Calculated properties

[Boltzmann equation in r2SCAN] wurtzite-stannite Cu2CdSiS4: off-diagonal share of the lattice thermal conductivity at room temperature from r2SCAN Boltzmann transport = 3.34 %, ratio of largest to smallest principal lattice thermal conductivity at room temperature from the phonon Boltzmann equation at the r²SCAN level = 1.30, r2SCAN phonon thermal conductivity κph in the direction of poorest heat conduction at room temperature = 3.34 W m-1 K-1, average relative linewidth ⟨Γ/ω⟩ at room temperature from the r2SCAN phonon Boltzmann equation = 2.96 %, average lattice thermal conductivity at room temperature from the Boltzmann transport equation with r2SCAN = 4.00 W m-1 K-1
[Boltzmann equation in r2SCAN+rVV10] K2MnS2 (space group #72): off-diagonal share of the lattice thermal conductivity at room temperature from r2SCAN Boltzmann transport = 9.69 %, average relative linewidth ⟨Γ/ω⟩ at room temperature from the r2SCAN phonon Boltzmann equation = 3.00 %
[Boltzmann equation in r2SCAN+rVV10] alpha-aluminum(III) oxide: off-diagonal share of the lattice thermal conductivity at room temperature from r2SCAN Boltzmann transport = 1.62 %, ratio of largest to smallest principal lattice thermal conductivity at room temperature from the phonon Boltzmann equation at the r²SCAN level = 1.10, worst-direction phonon thermal conductivity kph at room temperature (Boltzmann transport, r2SCAN) = 36.69 W m-1 K-1, average relative linewidth ⟨Γ/ω⟩ at room temperature from the r2SCAN phonon Boltzmann equation = 0.69 %, average lattice thermal conductivity at room temperature from the Boltzmann transport equation with r2SCAN = 37.89 W m-1 K-1, orientationally averaged lattice contribution to the thermal conductivity for a crystallite size of 20 nm at room temperature (vdW-corrected r2SCAN) = 13.07 W m-1 K-1 [measured: thermal conductivity 30 W/(m K) (300 K)]
[Boltzmann equation in r2SCAN] ordered CuGaSe0.5S1.5 (space group #5): off-diagonal share of the lattice thermal conductivity at room temperature from r2SCAN Boltzmann transport = 1.41 %, ratio of largest to smallest principal lattice thermal conductivity at room temperature from the phonon Boltzmann equation at the r²SCAN level = 1.18, worst-direction phonon thermal conductivity kph at room temperature (Boltzmann transport, r2SCAN) = 8.33 W m-1 K-1, average relative linewidth ⟨Γ/ω⟩ at room temperature from the r2SCAN phonon Boltzmann equation = 2.53 %, κl,avg at room temperature (r²SCAN) = 9.12 W m-1 K-1
[Boltzmann equation in r2SCAN] Cu3AlSe4 (space group #121): off-diagonal share of the lattice thermal conductivity at room temperature from r2SCAN Boltzmann transport = 1.20 %, average relative linewidth ⟨Γ/ω⟩ at room temperature from the r2SCAN phonon Boltzmann equation = 1.18 %
[Boltzmann equation in r2SCAN] chalcopyrite copper thiogallate: off-diagonal share of the lattice thermal conductivity at room temperature from r2SCAN Boltzmann transport = 1.52 %, ratio of largest to smallest principal lattice thermal conductivity at room temperature from the phonon Boltzmann equation at the r²SCAN level = 1.14, r2SCAN phonon thermal conductivity κph in the direction of poorest heat conduction at room temperature = 10.6 W m-1 K-1, average relative linewidth ⟨Γ/ω⟩ at room temperature from the r2SCAN phonon Boltzmann equation = 2.77 %, average lattice thermal conductivity at room temperature from the Boltzmann transport equation with r2SCAN = 11.07 W m-1 K-1 [measured: thermal conductivity 9.3 W/(m K) (295 K)]
[Boltzmann equation in r2SCAN] Ba2InTaO6 (space group Fm-3m): off-diagonal share of the lattice thermal conductivity at room temperature from r2SCAN Boltzmann transport = 5.75 %, ratio of largest to smallest principal lattice thermal conductivity at room temperature from the phonon Boltzmann equation at the r²SCAN level = 1.00, worst-direction phonon thermal conductivity kph at room temperature (Boltzmann transport, r2SCAN) = 6.65 W m-1 K-1, mean relative phonon linewidth at room temperature (r2SCAN) = 2.1 %, average lattice thermal conductivity at room temperature from the Boltzmann transport equation with r2SCAN = 6.65 W m-1 K-1
[Boltzmann equation in r2SCAN+rVV10] AgSb4Te7 (space group #164) (remark: relaxed again to a volume 8% larger than its try's): off-diagonal share of the lattice thermal conductivity at room temperature from r2SCAN Boltzmann transport = 15.42 %, average relative linewidth ⟨Γ/ω⟩ at room temperature from the r2SCAN phonon Boltzmann equation = 3.22 %
[Boltzmann equation in r2SCAN] kesterite-type Ag2ZnGeS4: off-diagonal share of the lattice thermal conductivity at room temperature from r2SCAN Boltzmann transport = 16.10 %, ratio of largest to smallest principal lattice thermal conductivity at room temperature from the phonon Boltzmann equation at the r²SCAN level = 1.22, worst-direction phonon thermal conductivity kph at room temperature (Boltzmann transport, r2SCAN) = 0.66 W m-1 K-1, average relative linewidth ⟨Γ/ω⟩ at room temperature from the r2SCAN phonon Boltzmann equation = 4.18 %, average lattice thermal conductivity at room temperature from the Boltzmann transport equation with r2SCAN = 0.76 W m-1 K-1
[Boltzmann equation in r2SCAN] Al2SnO4F2 (space group #62): off-diagonal share of the lattice thermal conductivity at room temperature from r2SCAN Boltzmann transport = 6.52 %, ratio of largest to smallest principal lattice thermal conductivity at room temperature from the phonon Boltzmann equation at the r²SCAN level = 1.17, worst-direction phonon thermal conductivity kph at room temperature (Boltzmann transport, r2SCAN) = 7.92 W m-1 K-1, average relative linewidth ⟨Γ/ω⟩ at room temperature from the r2SCAN phonon Boltzmann equation = 1.15 %, κl,avg at room temperature (r²SCAN) = 8.42 W m-1 K-1
[Boltzmann equation in r2SCAN] potassium monogermanide (space group #142): off-diagonal share of the lattice thermal conductivity at room temperature from r2SCAN Boltzmann transport = 35.53 %, ratio of largest to smallest principal lattice thermal conductivity at room temperature from the phonon Boltzmann equation at the r²SCAN level = 1.09, worst-direction phonon thermal conductivity kph at room temperature (Boltzmann transport, r2SCAN) = 0.42 W m-1 K-1, average relative linewidth ⟨Γ/ω⟩ at room temperature from the r2SCAN phonon Boltzmann equation = 4.90 %, average lattice thermal conductivity at room temperature from the Boltzmann transport equation with r2SCAN = 0.44 W m-1 K-1
[Boltzmann equation in r2SCAN] wurtzite-stannite Cu2MgSiSe4: off-diagonal share of the lattice thermal conductivity at room temperature from r2SCAN Boltzmann transport = 4.00 %, ratio of largest to smallest principal lattice thermal conductivity at room temperature from the phonon Boltzmann equation at the r²SCAN level = 1.20, worst-direction phonon thermal conductivity kph at room temperature (Boltzmann transport, r2SCAN) = 3.10 W m-1 K-1, average relative linewidth ⟨Γ/ω⟩ at room temperature from the r2SCAN phonon Boltzmann equation = 2.30 %, κl,avg at room temperature (r²SCAN) = 3.51 W m-1 K-1
[Boltzmann equation in r2SCAN] ZnSO3 (space group #62): off-diagonal share of the lattice thermal conductivity at room temperature from r2SCAN Boltzmann transport = 22.74 %, ratio of largest to smallest principal lattice thermal conductivity at room temperature from the phonon Boltzmann equation at the r²SCAN level = 1.18, worst-direction phonon thermal conductivity kph at room temperature (Boltzmann transport, r2SCAN) = 1.64 W m-1 K-1, average relative linewidth ⟨Γ/ω⟩ at room temperature from the r2SCAN phonon Boltzmann equation = 5.03 %, κl,avg at room temperature (r²SCAN) = 1.78 W m-1 K-1
[Boltzmann equation in r2SCAN] scheelite calcium wolframate: off-diagonal share of the lattice thermal conductivity at room temperature from r2SCAN Boltzmann transport = 12.74 %, ratio of largest to smallest principal lattice thermal conductivity at room temperature from the phonon Boltzmann equation at the r²SCAN level = 1.10, worst-direction phonon thermal conductivity kph at room temperature (Boltzmann transport, r2SCAN) = 2.65 W m-1 K-1, average relative linewidth ⟨Γ/ω⟩ at room temperature from the r2SCAN phonon Boltzmann equation = 2.76 %, average lattice thermal conductivity at room temperature from the Boltzmann transport equation with r2SCAN = 2.84 W m-1 K-1 [measured: thermal conductivity 4.6 W/(m K) (single crystal)]
[Boltzmann equation in r2SCAN] KCa2LaF8 (space group I4/mmm): off-diagonal share of the lattice thermal conductivity at room temperature from r2SCAN Boltzmann transport = 15.96 %, ratio of largest to smallest principal lattice thermal conductivity at room temperature from the phonon Boltzmann equation at the r²SCAN level = 1.05, worst-direction phonon thermal conductivity kph at room temperature (Boltzmann transport, r2SCAN) = 2.90 W m-1 K-1, average relative linewidth ⟨Γ/ω⟩ at room temperature from the r2SCAN phonon Boltzmann equation = 4.53 %, κl,avg at room temperature (r²SCAN) = 2.99 W m-1 K-1
[Boltzmann equation in r2SCAN] BaGa2SiSe6 (space group #1): off-diagonal share of the lattice thermal conductivity at room temperature from r2SCAN Boltzmann transport = 14.45 %, ratio of largest to smallest principal lattice thermal conductivity at room temperature from the phonon Boltzmann equation at the r²SCAN level = 1.15, worst-direction phonon thermal conductivity kph at room temperature (Boltzmann transport, r2SCAN) = 0.66 W m-1 K-1, average relative linewidth ⟨Γ/ω⟩ at room temperature from the r2SCAN phonon Boltzmann equation = 2.53 %, average lattice thermal conductivity at room temperature from the Boltzmann transport equation with r2SCAN = 0.70 W m-1 K-1
[Boltzmann equation in r2SCAN+rVV10] rock-salt magnesium selenide (space group #225): off-diagonal share of the lattice thermal conductivity at room temperature from r2SCAN Boltzmann transport = 0.96 %, ratio of largest to smallest principal lattice thermal conductivity at room temperature from the phonon Boltzmann equation at the r²SCAN level = 1.00, worst-direction phonon thermal conductivity kph at room temperature (Boltzmann transport, r2SCAN) = 12.15 W m-1 K-1, average relative linewidth ⟨Γ/ω⟩ at room temperature from the r2SCAN phonon Boltzmann equation = 2.87 %, average lattice thermal conductivity at room temperature from the Boltzmann transport equation with r2SCAN = 12.15 W m-1 K-1
[Boltzmann equation in r2SCAN] Sc6TeO12 (space group #148): off-diagonal share of the lattice thermal conductivity at room temperature from r2SCAN Boltzmann transport = 9.00 %, ratio of largest to smallest principal lattice thermal conductivity at room temperature from the phonon Boltzmann equation at the r²SCAN level = 1.28, worst-direction phonon thermal conductivity kph at room temperature (Boltzmann transport, r2SCAN) = 7.24 W m-1 K-1, average relative linewidth ⟨Γ/ω⟩ at room temperature from the r2SCAN phonon Boltzmann equation = 1.80 %, κl,avg at room temperature (r²SCAN) = 7.92 W m-1 K-1
[Boltzmann equation in r2SCAN] Na4GeO4 (space group P-1): off-diagonal share of the lattice thermal conductivity at room temperature from r2SCAN Boltzmann transport = 16.12 %, ratio of largest to smallest principal lattice thermal conductivity at room temperature from the phonon Boltzmann equation at the r²SCAN level = 1.19, r2SCAN phonon thermal conductivity κph in the direction of poorest heat conduction at room temperature = 3.14 W m-1 K-1, average relative linewidth ⟨Γ/ω⟩ at room temperature from the r2SCAN phonon Boltzmann equation = 3.01 %, average lattice thermal conductivity at room temperature from the Boltzmann transport equation with r2SCAN = 3.41 W m-1 K-1
[Boltzmann equation in r2SCAN] BiSc3S6 (space group #11): off-diagonal share of the lattice thermal conductivity at room temperature from r2SCAN Boltzmann transport = 24.08 %, ratio of largest to smallest principal lattice thermal conductivity at room temperature from the phonon Boltzmann equation at the r²SCAN level = 2.46, worst-direction phonon thermal conductivity kph at room temperature (Boltzmann transport, r2SCAN) = 0.99 W m-1 K-1, average relative linewidth ⟨Γ/ω⟩ at room temperature from the r2SCAN phonon Boltzmann equation = 3.06 %, average lattice thermal conductivity at room temperature from the Boltzmann transport equation with r2SCAN = 1.61 W m-1 K-1
[Boltzmann equation in r2SCAN] cation-ordered wurtzite Zn3WN4: off-diagonal share of the lattice thermal conductivity at room temperature from r2SCAN Boltzmann transport = 0.48 %, ratio of largest to smallest principal lattice thermal conductivity at room temperature from the phonon Boltzmann equation at the r²SCAN level = 1.25, r2SCAN phonon thermal conductivity κph in the direction of poorest heat conduction at room temperature = 33.2 W m-1 K-1, average relative linewidth ⟨Γ/ω⟩ at room temperature from the r2SCAN phonon Boltzmann equation = 0.57 %, average lattice thermal conductivity at room temperature from the Boltzmann transport equation with r2SCAN = 37.12 W m-1 K-1
[Boltzmann equation in r2SCAN] CaAs2O6 (space group P-31m): off-diagonal share of the lattice thermal conductivity at room temperature from r2SCAN Boltzmann transport = 1.92 %, ratio of largest to smallest principal lattice thermal conductivity at room temperature from the phonon Boltzmann equation at the r²SCAN level = 2.80, r2SCAN phonon thermal conductivity κph in the direction of poorest heat conduction at room temperature = 7.75 W m-1 K-1, average relative linewidth ⟨Γ/ω⟩ at room temperature from the r2SCAN phonon Boltzmann equation = 0.85 %, average lattice thermal conductivity at room temperature from the Boltzmann transport equation with r2SCAN = 17.07 W m-1 K-1
[Boltzmann equation in r2SCAN] TlSbO4 (space group #14): off-diagonal share of the lattice thermal conductivity at room temperature from r2SCAN Boltzmann transport = 3.73 %, ratio of largest to smallest principal lattice thermal conductivity at room temperature from the phonon Boltzmann equation at the r²SCAN level = 1.42, r2SCAN phonon thermal conductivity κph in the direction of poorest heat conduction at room temperature = 6.05 W m-1 K-1, average relative linewidth ⟨Γ/ω⟩ at room temperature from the r2SCAN phonon Boltzmann equation = 1.64 %, average lattice thermal conductivity at room temperature from the Boltzmann transport equation with r2SCAN = 7.14 W m-1 K-1
[Boltzmann equation in r2SCAN] enargite-type copper selenophosphate: off-diagonal share of the lattice thermal conductivity at room temperature from r2SCAN Boltzmann transport = 4.35 %, ratio of largest to smallest principal lattice thermal conductivity at room temperature from the phonon Boltzmann equation at the r²SCAN level = 1.27, worst-direction phonon thermal conductivity kph at room temperature (Boltzmann transport, r2SCAN) = 2.70 W m-1 K-1, average relative linewidth ⟨Γ/ω⟩ at room temperature from the r2SCAN phonon Boltzmann equation = 3.34 %, κl,avg at room temperature (r²SCAN) = 2.99 W m-1 K-1